Task: estimate the PBE result for LiCo6Pb4 [R-3m].
Answer: lattice constant a 5.566 Å and lattice constant c 20.66 Å

Q: What does PBEsol give for GaInN2 [P4/mmm, No. 123]?
A: The volume is 11.4 Å³ per atom.

Q: What does PBE give for Pb3Ge2Si [P3m1] (at 1 GPa)?
A: The computed band gap is 0.00 eV.

Task: estimate the PBE result for SnGe4S2Se3 [R3m].
Answer: volume 23.7 Å³ per atom

Task: estimate the PBE result for MoSeTe [P3m1, No. 156] (-1.5% biaxial strain in the (0001) plane).
Answer: computed band gap 0.19 eV

Q: What does PBEsol give for MnS [P63/mmc]?
A: The volume is 13.4 Å³ per atom.
Measurements on MnS (F-43m) find a volume of 21.95 Å³/atom (diffraction).

Q: What does PBEsol give for Ta2NbVC3 [R3m]?
A: The formation energy is -0.62 eV per atom.

Q: What does PBE give for WC-type NbN [P-6m2] (+2% uniaxial strain along [1-100])?
A: The computed band gap is 0.00 eV.
Experiment gives unstrained NbN (Fm-3m) a band gap of 0 eV (a metal, no gap).

Q: What does rigid-ion Morse (force field) give for Mg4GeSiO8 [P3m1] (-1.6% uniaxial strain along [0001])?
A: The energy relative to the unstrained cell is 2.451 meV/atom and the uniaxial stress, positive in tension is -4.375 GPa.

Q: What does HSE06 give for NaBaTiBiO6 [F-43m, No. 216]?
A: The computed smallest direct gap is 1.976 eV.

Task: estimate the PBEsol result for InGaMgO4 [R3m, No. 160] (-3% biaxial strain in the (0001) plane).
Answer: static dielectric constant 9.7

Task: estimate the MACE-MPA-0 (machine-learned potential) result for Heusler Ni2MnSn [Fm-3m, No. 225] (-1.6% biaxial strain in the (111) plane).
Answer: energy relative to the unstrained cell 6.940 meV/atom and mean in-plane stress, positive in tension -5.074 GPa

Q: What does PBE+D3(BJ) give for Mo2S3Se [Pmn21] (+3% biaxial strain in the (010) plane)?
A: The volume is 18.8 Å³ per atom.

Q: What does MACE-MPA-0 (machine-learned potential) give for lutetium nickel borocarbide [I4/mmm, No. 139]?
A: The volume is 10.5 Å³ per atom.

Q: What does PBEsol give for SrCaTi2O6 [I-42m, No. 121] (+0.8% biaxial strain in the (001) plane) (remark: doubtful)?
A: The mean electron effective mass is 0.78 electron masses.

Task: estimate the PBEsol result for BaAg2O2 [I41/amd, No. 141] (-0.5% biaxial strain in the (110) plane).
Answer: energy relative to the unstrained cell 0.362 meV/atom and mean in-plane stress, positive in tension -0.574 GPa

Q: What does SCAN give for lithium bismuthate [R-3c, No. 167]?
A: The computed smallest direct gap is 0.968 eV.
Measurements on LiBiO3 (Pccn) find an optical gap of 1.7 eV (diffuse reflectance).

Q: What does rev-vdW-DF2 give for Pb2Mo3C3Sn2 [P3m1, No. 156]?
A: The formation energy is 0.46 eV per atom.

Task: estimate the PET-OMat-S (machine-learned potential) result for CdHgSn2S4 [P3m1] (remark: doubtful: it relaxed to a cell whose proportions differ from the given one's by over 8%; without LO-TO splitting).
Answer: highest zone-center phonon frequency 224 cm⁻¹

Task: estimate the MACE-MPA-0 (machine-learned potential) result for IrNiSi2 [Pm, No. 6].
Answer: bulk modulus 178 GPa

Task: estimate the MACE-MPA-0 (machine-learned potential) result for Pb2SSe [P4/nmm] (started as Pmn21) (remark: doubtful: it includes the strain energy of another functional's geometry).
Answer: energy relative to the P4/nmm structure 0.17 meV/atom

Q: What does PET-OMat-S (machine-learned potential) give for Mg4S2SeTe [P3m1]?
A: The shear modulus (Hill average) is 14.92 GPa, the Young's modulus (Hill average) is 40.28 GPa, the elastic constant C11 is 66.42 GPa, the elastic constant C12 is 35.84 GPa, the elastic constant C13 is 33.29 GPa and the elastic constant C33 is 65.37 GPa.

Q: What does PBE give for Zr10Al6O [P-31m] (-1.2% biaxial strain in the (11-20) plane)?
A: The density of states within about 0.4 eV of the Fermi level is 0.847 states/eV per atom and the mean in-plane stress, positive in tension is -2.315 GPa.

Task: estimate the rVV10 result for Pb6C5Ge [P3m1, No. 156].
Answer: density of states within about 0.4 eV of the Fermi level 0.345 states/eV per atom

Task: estimate the PBE result for δ-tungsten mononitride [P-6m2, No. 187] (+0.8% uniaxial strain along [1-100]).
Answer: density of states within about 0.2 eV of the Fermi level 0.522 states/eV per atom, mean Fermi velocity 6.937 10⁵ m/s, energy relative to the unstrained cell 1.024 meV/atom and uniaxial stress, positive in tension 4.017 GPa

Task: estimate the PBE result for HfNbC2 [P4/mmm].
Answer: density of states within about 0.2 eV of the Fermi level 0.304 states/eV per atom, mean Fermi velocity 6.936 10⁵ m/s, shear modulus (Hill average) 202.3 GPa, Young's modulus (Hill average) 486.0 GPa, elastic constant C11 524.9 GPa and elastic constant C12 171.8 GPa

Task: estimate the PBEsol result for TiNiSi2 [P4/mmm, No. 123] (+0.8% uniaxial strain along [001]).
Answer: density of states within about 0.2 eV of the Fermi level 0.485 states/eV per atom, mean Fermi velocity 4.251 10⁵ m/s, energy relative to the unstrained cell 0.470 meV/atom and uniaxial stress, positive in tension 1.653 GPa

Q: What does WC give for LaCu2In [Fm-3m] (-1.5% uniaxial strain along [111])?
A: The lowest optical phonon at the zone centre (negative if imaginary) is 104.1 cm⁻¹.

Task: estimate the GFN1-xTB (tight binding) result for GeSi3C3Sn [P3m1, No. 156] (at 6 GPa).
Answer: volume 13.1 Å³ per atom

Q: What does optB88-vdW give for Ga2AlP2As [P3m1]?
A: The volume is 22.2 Å³ per atom.

Q: What does GFN1-xTB (tight binding) give for SnSi5C6 [P3m1, No. 156]?
A: The hole mass (harmonic mean over directions) is 1.192 m_e.

Task: estimate the PW91 result for CuAu-type IrNb.
Answer: volume 16.0 Å³ per atom
In experiments on it, the volume is 15.65 Å³/atom (diffraction).